DFT results

We ran r²SCAN+U on tetragonal Cr$_3$F$_{12}$NaRb$_4$ [I4$_1$md] and found that its ΔE$_f$ is -3.01 eV/atom.
We ran DFT-r2SCAN on Heusler MgPd$_2$Sb and found that its net magnetic moment μ is 0.00 μB per atom.
When CsMoF6 [C2/m] is calculated with DFT-PBE, the net magnetic moment μ is 0.12 μB per atom.
We ran DFT-r2SCAN on orthorhombic GaGd$_3$O$_6$ [Cmc2$_1$] and found that its ρ$_{calc}$ is 7.64 g cm⁻³, its formation energy with respect to competing phases is -9 meV atom⁻¹ and its cohesive energy per atom is 6.54 eV/atom.
We ran DFT-PBE on α-Sr2VO4 [I4/mmm] and found that its max. atomic moment is 0.65 μ_B, its saturation magnetisation μ_0M_s is 0.00 T, its absolute value of the spin polarization at E$_F$ is 0.0 % and its E(lowest non-FM order) − E(FM) is -1 meV per magnetic atom.
We ran r²SCAN+D4 on triclinic CH$_9$P$_2$O$_2$N [P1] and found that its net magnetic moment μ is 0.00 μB per atom.
When hexagonal ClLuTe [P6$_3$mc] is calculated with DFT-PBE, the mean atomic volume is 35.3 Å³/atom.
When hexagonal Al$_3$GaHf$_2$Zr$_3$ [P6$_3$/mcm] is calculated with DFT-r2SCAN, the ρ$_{calc}$ is 7.35 g cm⁻³, the formation energy with respect to competing phases is 69 meV atom⁻¹, the cohesive energy per atom is 5.30 eV/atom and the N(E$_F$) is 0.78 per eV per atom.
When LiZrPtAl [F-43m] is calculated with DFT-r2SCAN, the mean atomic volume is 15.9 Å³/atom.
When cubic AuTl$_3$ [Pm$\bar{3}$m] is calculated with DFT-r2SCAN, the mean atomic volume is 26.6 Å³/atom.
When KBeH3 [Pnma] is calculated with DFT-r2SCAN, the ΔE$_f$ is -0.31 eV/atom.
In experiments on KS2Sb (C2/c), the band gap is 1.67 eV (polycrystal, 300 K, database entry flagged as not calculated) and the density is 3.26 g/cm³ (monoclinic, X-ray density). We ran DFT-HSE06 on monoclinic KS$_2$Sb [C2/c] and found that its calculated minimum direct energy gap is 2.37 eV, its bandgap calculated with spin–orbit coupling (SOC) is 2.28 eV, its ρ$_{calc}$ is 3.07 g cm⁻³ and its formation energy with respect to competing phases is -37 meV atom⁻¹.
We ran DFT-r2SCAN on triclinic B$_2$HLiO$_5$Zn [P1] and found that its ΔE$_f$ is -2.15 eV/atom.
We ran DFT-r2SCAN on monoclinic H$_3$O$_3$V [Cc] and found that its ρ$_{calc}$ is 3.21 g cm⁻³, its formation energy with respect to competing phases is 33 meV atom⁻¹ and its cohesive energy per atom is 4.48 eV/atom.
We ran DFT (LDA) on Na6Si2O7 [P1] and found that its ρ$_{calc}$ is 2.78 g cm⁻³.
We ran r²SCAN+rVV10 on monoclinic Al$_2$HgTe$_4$ [C2/m] and found that its mean atomic volume is 32.1 Å³/atom.
When rhombohedral P$_3$PtU$_3$ [R3m] is calculated with DFT-r2SCAN, the calculated band gap E$_g$ is 0.00 eV.
When triclinic CsS$_2$V [P$\bar{1}$] is calculated with r²SCAN+rVV10, the max. atomic moment is 1.27 μ_B, the saturation magnetisation μ_0M_s is 0.00 T and the E(lowest non-FM order) − E(FM) is -34 meV per magnetic atom.
We ran r²SCAN linear response, Monte Carlo on tetragonal F$_9$K$_3$Ni$_2$Pd [P4/mmm] and found that its antiferromagnetic ordering temperature T_N from linear-response exchange parameters is 513 K.
When CsAuTe [Pnma] is calculated with an optimally tuned hybrid (PBE-based), the tuned short-range exact-exchange admixture is 34.7 % and the spatial spread of the Wannier orbital on which the hybrid functional is tuned is 3.48 Å².
Experiment gives GaSc (Cmcm) a volume of 19.98 Å³/atom (diffraction). When tetragonal GaSc [P4/mmm] is calculated with BEEF-vdW, the mean atomic volume is 19.0 Å³/atom.
We ran DFT-r2SCAN on orthorhombic AlCaMg [Imma] (no spin) and found that its mean atomic volume is 24.3 Å³/atom.
We ran DFT-r2SCAN on PbGeF6 [Fm-3m] and found that its net magnetic moment μ is 0.00 μB per atom.
When triclinic Al$_2$BH$_{12}$Li$_3$ [P1] is calculated with DFT-r2SCAN, the ΔE$_f$ is -0.24 eV/atom.